Formula, Symmetry, Method, Atomic volume [Å3/atom], experimental value
Cs3YF6, "I4/mmm, no. 139", rev-vdW-DF2, 25, volume 23.21 Å³/atom (diffraction)